Task: estimate the PBEsol result for KLaCrO3 (space group C2, no. 5) (+2.4% biaxial strain in the (001) plane).
Answer: lattice parameter a 5.394 Å, cell length b 12.40 Å, length of lattice vector c 3.625 Å, crystallographic density D_x 5.141 g/cc, avg. NN distance r_NN 2.107 Å and minimum first-shell coordination distance d_min of Cr 1.931 Å

Q: What does PBE give for SmCo9Ge4 (space group I4/mcm)?
A: The lattice parameter a is 7.873 Å and the length of lattice vector c is 11.81 Å.

Q: What does PBEsol give for Sn3SiO8 (space group Cmmm, no. 65)?
A: The lattice parameter a is 6.533 Å, the cell length b is 6.546 Å, the length of lattice vector c is 6.184 Å, the crystallographic density D_x is 6.433 g/cc and the avg. NN distance r_NN is 1.910 Å.

Task: estimate the PBE result for MgCd2STe2 (space group Imm2, no. 44) (+1% biaxial strain in the (100) plane).
Answer: lattice parameter a 4.451 Å, cell length b 4.558 Å, length of lattice vector c 18.91 Å, crystallographic density D_x 4.644 g/cc, avg. NN distance r_NN 2.700 Å and minimum first-shell coordination distance d_min of Mg 2.529 Å

Q: What does PBEsol give for Au2ZnSnTe4 (space group I-42m, no. 121)?
A: The lattice parameter a is 6.279 Å, the length of lattice vector c is 12.54 Å, the crystallographic density D_x is 7.310 g/cc, the avg. NN distance r_NN is 2.687 Å, the minimum first-shell coordination distance d_min of Te is 2.654 Å and the largest Te–ligand distance in the first coordination shell is 2.841 Å.

Task: estimate the PBE result for Sr2TiSnO6 (space group I4/m, no. 87).
Answer: lattice parameter a 5.647 Å, length of lattice vector c 8.107 Å, crystallographic density D_x 5.624 g/cc and avg. NN distance r_NN 2.114 Å

Task: estimate the PBEsol result for CdZn3O4 (space group Pm).
Answer: lattice parameter a 5.356 Å, cell length b 3.292 Å, length of lattice vector c 5.787 Å, crystallographic density D_x 6.064 g/cc, avg. NN distance r_NN 1.987 Å and conventional unit cell angle β 90.46 °

Task: estimate the PBEsol result for 39R-SiC.
Answer: lattice parameter a 3.081 Å, length of lattice vector c 98.23 Å, crystallographic density D_x 3.216 g/cc, avg. NN distance r_NN 1.886 Å, minimum first-shell coordination distance d_min of Si 1.885 Å and largest Si–ligand distance in the first coordination shell 1.895 Å
In experiments on it, a = 3.08, c = 83.1 Å (33R). In experiments on SiC (phase not stated), the density is 3200 kg/m³ (filament).

Q: What does rev-vdW-DF2 give for AlB2N3 (space group P-3m1, no. 164)?
A: The lattice parameter a is 2.711 Å, the length of lattice vector c is 20.53 Å, the crystallographic density D_x is 2.303 g/cc and the avg. NN distance r_NN is 1.595 Å.

Task: estimate the PBEsol result for CoCu3Al8 (space group C2, no. 5) (+1.5% biaxial strain in the (001) plane).
Answer: lattice parameter a 7.680 Å, cell length b 6.060 Å, length of lattice vector c 7.574 Å, crystallographic density D_x 4.497 g/cc, avg. NN distance r_NN 2.453 Å and minimum first-shell coordination distance d_min of Al 2.450 Å

Task: estimate the PBE result for CdSn3S4 (space group R-3m, no. 166) (-3% uniaxial strain along [0001]).
Answer: lattice parameter a 4.129 Å, length of lattice vector c 38.57 Å, crystallographic density D_x 5.221 g/cc, avg. NN distance r_NN 2.860 Å, minimum first-shell coordination distance d_min of Cd 2.792 Å and largest Cd–ligand distance in the first coordination shell 2.792 Å

Task: estimate the r2SCAN result for CeCdCuO4 (space group I4mm, no. 107) (+1% uniaxial strain along [110]).
Answer: lattice parameter a 3.888 Å, length of lattice vector c 11.66 Å, crystallographic density D_x 7.160 g/cc, avg. NN distance r_NN 2.124 Å, minimum first-shell coordination distance d_min of Cu 1.948 Å and largest Cu–ligand distance in the first coordination shell 1.948 Å

Task: estimate the PBEsol result for HfZrO4 (space group Cmmm) (at 4 GPa).
Answer: lattice parameter a 6.780 Å, cell length b 6.793 Å, length of lattice vector c 3.209 Å, crystallographic density D_x 7.498 g/cc and avg. NN distance r_NN 2.069 Å

Task: estimate the PBEsol result for Cd4HgS5 (space group Imm2, no. 44) (+3% biaxial strain in the (001) plane).
Answer: lattice parameter a 4.253 Å, cell length b 21.24 Å, length of lattice vector c 5.560 Å, crystallographic density D_x 5.358 g/cc, avg. NN distance r_NN 2.537 Å and minimum first-shell coordination distance d_min of S 2.534 Å
When unstrained Cd4HgS5 (phase not stated) is measured, the density is 5.492 g/cm³ (orthorhombic, X-ray density from lattice parameters).

Q: What does PBEsol give for HfVO2S2 (space group Cmmm, no. 65) (at 16 GPa)?
A: The lattice parameter a is 6.420 Å, the cell length b is 8.306 Å, the length of lattice vector c is 3.009 Å, the crystallographic density D_x is 6.739 g/cc, the avg. NN distance r_NN is 2.049 Å and the average nearest-neighbor distance at the 4-coordinate V site is 1.904 Å.

Q: What does PBE give for Na6SbBi (space group P-6m2, no. 187)?
A: The lattice parameter a is 5.424 Å, the length of lattice vector c is 9.652 Å, the crystallographic density D_x is 3.165 g/cc and the avg. NN distance r_NN is 3.158 Å.

Q: What does PBE give for a 2D sheet of MoReSe4 (+1.6% uniaxial strain in its plane, at right angles to a shortest lattice vector)?
A: The lattice parameter a is 3.232 Å, the cell length b is 5.879 Å, the avg. NN distance r_NN is 2.527 Å, the thickness between the outermost atoms is 3.560 Å, the minimum first-shell coordination distance d_min of Mo is 2.538 Å and the largest Mo–ligand distance in the first coordination shell is 2.623 Å.

Task: estimate the PBE result for Bi2Te (space group P-3m1, no. 164) (+1.5% biaxial strain in the (0001) plane).
Answer: lattice parameter a 4.504 Å, length of lattice vector c 24.49 Å, crystallographic density D_x 8.423 g/cc, avg. NN distance r_NN 3.149 Å, minimum first-shell coordination distance d_min of Bi 3.100 Å and largest Bi–ligand distance in the first coordination shell 3.484 Å

Q: What does PBE give for VO2 (space group I41/amd, no. 141) (at 3 GPa)?
A: The lattice parameter a is 3.761 Å, the length of lattice vector c is 9.183 Å, the crystallographic density D_x is 4.242 g/cc, the avg. NN distance r_NN is 1.916 Å and the shortest V nearest-neighbor distance is 1.916 Å.
Experiment gives VO2 (monoclinic, P21/c) at ambient pressure a density of 4.65 g/cm³ (X-ray density).

Q: What does r2SCAN give for Ga3AlB2N6 (space group Cm, no. 8)?
A: The lattice parameter a is 11.11 Å, the cell length b is 2.985 Å, the length of lattice vector c is 7.000 Å, the crystallographic density D_x is 5.063 g/cc, the avg. NN distance r_NN is 1.700 Å and the conventional unit cell angle β is 105.1 °.

Q: What does PBEsol give for LiTlZn2H6 (space group P4/mmm, no. 123) (at 5 GPa)?
A: The lattice parameter a is 3.526 Å, the length of lattice vector c is 7.532 Å, the crystallographic density D_x is 6.175 g/cc, the avg. NN distance r_NN is 1.914 Å and the average nearest-neighbor distance at the 12-coordinate Li site is 2.448 Å.

Q: What does r2SCAN give for PbSi5Ge6 (space group P3m1)?
A: The lattice parameter a is 3.973 Å, the length of lattice vector c is 19.96 Å, the crystallographic density D_x is 4.768 g/cc, the avg. NN distance r_NN is 2.430 Å, the minimum first-shell coordination distance d_min of Si is 2.382 Å and the largest Si–ligand distance in the first coordination shell is 2.426 Å.

Task: estimate the PBEsol result for Al2NP (space group R3m, no. 160) (Pm order with 50% unlike pairs).
Answer: lattice parameter a 3.522 Å, length of lattice vector c 16.95 Å, crystallographic density D_x 2.747 g/cc and avg. NN distance r_NN 2.027 Å

Task: estimate the r2SCAN result for Au4NCl (space group I-4m2, no. 119) (at 4 GPa).
Answer: lattice parameter a 7.007 Å, length of lattice vector c 4.374 Å, crystallographic density D_x 12.95 g/cc, avg. NN distance r_NN 2.193 Å, minimum first-shell coordination distance d_min of Cl 2.715 Å and largest Cl–ligand distance in the first coordination shell 2.715 Å

Task: estimate the PBEsol result for BaNb3O6 (space group R3m).
Answer: lattice parameter a 12.15 Å, length of lattice vector c 2.854 Å, crystallographic density D_x 6.995 g/cc, avg. NN distance r_NN 2.118 Å, minimum first-shell coordination distance d_min of Nb 2.062 Å and largest Nb–ligand distance in the first coordination shell 2.186 Å
Experiment gives BaNb3O6 (R3m) a = 11.433, c = 3.495 Å (diffraction).

Task: estimate the PBE result for Ba2ZnS3 (space group Pnma) (-1% biaxial strain in the (001) plane).
Answer: lattice parameter a 12.04 Å, cell length b 4.216 Å, length of lattice vector c 12.84 Å, crystallographic density D_x 4.444 g/cc, avg. NN distance r_NN 2.643 Å and minimum first-shell coordination distance d_min of Zn 2.334 Å
As measured, Ba2ZnS3 (Pnma) has a = 12.05, b = 4.21, c = 12.65 Å (diffraction, on the paper's own axes). As measured, unstrained Ba2ZnS3 (orthorhombic, Pnma) has a density of 4.52 g/cm³ (calculated from lattice parameters).

Q: What does PBE+D3(BJ) give for Mo4SSe5Te2 (space group Pm, no. 6) (-2.25% uniaxial strain along [010])?
A: The lattice parameter a is 5.759 Å, the cell length b is 3.236 Å, the length of lattice vector c is 12.92 Å, the crystallographic density D_x is 7.351 g/cc, the avg. NN distance r_NN is 2.519 Å and the minimum first-shell coordination distance d_min of Se is 2.517 Å.

Q: What does PBE give for DyNi4P2 (space group P42/mnm, no. 136)?
A: The lattice parameter a is 7.074 Å and the length of lattice vector c is 3.609 Å.

Task: estimate the PBEsol result for Pb6Sn2Se3Te5 (space group Amm2) (+0.5% biaxial strain in the (001) plane).
Answer: lattice parameter a 4.464 Å, cell length b 8.927 Å, length of lattice vector c 25.08 Å, crystallographic density D_x 7.826 g/cc, avg. NN distance r_NN 3.079 Å and minimum first-shell coordination distance d_min of Se 2.990 Å

Task: estimate the rVV10 result for ScGe2SbTe5 (space group P3m1, no. 156).
Answer: lattice parameter a 4.284 Å, length of lattice vector c 17.28 Å, crystallographic density D_x 5.742 g/cc, avg. NN distance r_NN 2.963 Å, minimum first-shell coordination distance d_min of Sb 3.002 Å and largest Sb–ligand distance in the first coordination shell 3.343 Å

Q: What does PBEsol give for delta-Pd2Al3?
A: The lattice parameter a is 4.200 Å, the length of lattice vector c is 5.164 Å, the crystallographic density D_x is 6.183 g/cc, the avg. NN distance r_NN is 2.532 Å, the minimum first-shell coordination distance d_min of Pd is 2.526 Å and the largest Pd–ligand distance in the first coordination shell is 2.911 Å.
Experimentally, it has a = 4.22, c = 5.15 Å (Ni2Al3 type (D5_13), hexagonal, X-ray diffraction) and a density of 6.132 g/cm³ (X-ray).

Q: What does r2SCAN give for YScV2Si4S4 (space group I4mm, no. 107)?
A: The lattice parameter a is 4.929 Å, the length of lattice vector c is 15.89 Å, the crystallographic density D_x is 4.098 g/cc, the avg. NN distance r_NN is 2.553 Å, the minimum first-shell coordination distance d_min of Si is 2.451 Å and the largest Si–ligand distance in the first coordination shell is 2.625 Å.